Formula	Space group	System	Functional	Remark	Result	measured
Cu₂InRbO₄	Amm2, orthorhombic	-	DFT (PBEsol)	-	formation energy -0.72 eV per atom	-
Os₄LaSb₁₂	Im3̄, cubic	at 4 GPa	DFT (PBE)	-	volume 23.7 Å³ per atom	-
AlN	Fm-3m	-	GW (G₀W₀@PBE)	-	calculated band gap 6.35 eV	AlN (P63mc): band gap = 6.19 eV (7 K)
Li2ThN2	P-3	at 9 GPa	DFT (r2SCAN)	-	calculated smallest direct gap 2.684 eV	-
K₂PNO₆	Pm, monoclinic	-	DFT (r2SCAN)	-	calculated smallest direct gap 3.662 eV	-
ZrSi6C7	R3m	-	DFT (PBE)	-	volume 11.3 Å³ per atom	-
MoPdGe	P-62m	-	MACE-MPA-0 (machine-learned potential)	doubtful: it relaxed to a cell whose proportions differ from the given one's by over 8%	volume 14.9 Å³ per atom	-
Al₅AgS₈	F4̄3m, cubic	-	DFT (PBE)	-	formation energy -0.96 eV per atom	-
Sn₄SSeTe₂	C2/m, monoclinic	-	DFT-LDA	-	formation energy -0.32 eV per atom	-
MoN	I4/mmm, tetragonal	-	DFT-LDA	-	density of states within about 0.2 eV of the Fermi level 0.473 states/eV per atom	-
Si₂CGe	P3m1, trigonal	-	PET-OMat-S (machine-learned potential)	without LO-TO splitting	highest zone-center phonon 678 cm⁻¹	-
AlMn₂V	P4₂/mmc, tetragonal	-	DFT (PBE)	doubtful	formation energy -0.30 eV per atom	-
Pt₂SnS₆	P3̄1m, trigonal	+2% biaxial strain in the (0001) plane, other dimensions held	HSE06@PBE	-	calculated smallest direct gap 1.586 eV	-
SnGeSSe	R3m	-	vdW-DF-cx	doubtful: it relaxed to a cell whose proportions differ from the given one's by over 8%	lowest optical phonon at the zone centre (negative if imaginary) 60.02 cm⁻¹	-
Li2MgSi2O6	R-3	at 6 GPa	DFT (PBE)	-	density 3.338 g/cm³; mean distance to the nearest neighbour 1.837 Å; shortest distance from Li to its first shell of neighbours 2.023 Å; longest distance from Li to its first shell of neighbours 2.023 Å; change in volume -18.18 %	-
TiSi	Cmmm, orthorhombic	at 7.5 GPa	DFT (PBE)	-	volume 13.9 Å³ per atom	-
GaBAsSb	P3m1, trigonal	-	DFT (PBEsol)	doubtful: the cell is unstable against strain in DFT	elastic constant C11 130.1 GPa; elastic constant C12 62.91 GPa; elastic constant C13 42.92 GPa; elastic constant C33 71.47 GPa; elastic constant C44 -19.26 GPa	-
W₃TaS₈	Imm2, orthorhombic	-	GFN1-xTB (tight binding)	-	volume 16.8 Å³ per atom	-
Al2O3	R3m	+0.8% uniaxial strain along [0001]	DFT (PBE)	-	energy relative to the unstrained cell 0.543 meV/atom; uniaxial stress, positive in tension 2.703 GPa	-
ZnBaOS	Cmcm, orthorhombic	-	DFT (PBEsol)	-	calculated band gap 2.14 eV	optical gap = 3.9 eV (give or take 0.3, at an unstated temperature, by diffuse-reflectance spectroscopy)
MoSe₂	-	freestanding sheet, +2% uniaxial strain in its plane, at right angles to a shortest lattice vector, other dimensions held	hybrid DFT (HSE06)	-	electron affinity 3.81 eV	-
InN	-	+1% biaxial strain in the (0001) plane	PBE0	doubtful: the step to a band edge, which was taken from another method's bands, may not hold here	calculated band gap 1.36 eV	unstrained InN (P63mc): band gap = 0.7 eV (300 K, direct)
Cs2PtI6	Fm-3m	-	DFT (r2SCAN)	-	lattice constant a 11.57 Å; density 5.246 g/cm³; mean distance to the nearest neighbour 3.011 Å; shortest distance from Cs to its first shell of neighbours 4.094 Å; longest distance from Cs to its first shell of neighbours 4.094 Å	a = 11.37 Å (powder)
Mo₂S₃Se	-	freestanding sheet	HSE06@PBE	-	calculated band gap 2.14 eV	-
NdLaO₃	P3m1, trigonal	+1% biaxial strain in the (0001) plane	SevenNet-0+D3(BJ) (machine-learned potential)	-	volume 15.9 Å³ per atom	-
B2 LaMg	Pm-3m	-	SCAN	-	density of states within about 0.2 eV of the Fermi level 1.016 states/eV per atom; mean Fermi velocity 3.612 10⁵ m/s	-
CuLiBr₂	P4̄m2, tetragonal	+0.75% biaxial strain in the (001) plane	r²SCAN+D3(BJ)	-	calculated band gap 2.18 eV	-
CuAlTi2O6	R3	-1.2% biaxial strain in the (0001) plane	HSEsol	-	calculated smallest direct gap 2.242 eV	-
BeTe	Fm-3m	-	DFT-LDA	doubtful: it includes the strain energy of another functional's geometry	energy relative to the zinc blende structure 461.8 meV/atom	-
Hf₂LaNaO₆	Fm3̄m, cubic	-	DFT-LDA	-	formation energy -3.45 eV per atom	-
In₄ZnMgO₈	F4̄3m, cubic	-3% biaxial strain in the (001) plane	DFT (PBE)	-	volume 12.9 Å³ per atom	-
MoW	Cmmm, orthorhombic	+1% uniaxial strain along [001]	MACE-MPA-0 (machine-learned potential)	-	volume 15.9 Å³ per atom	-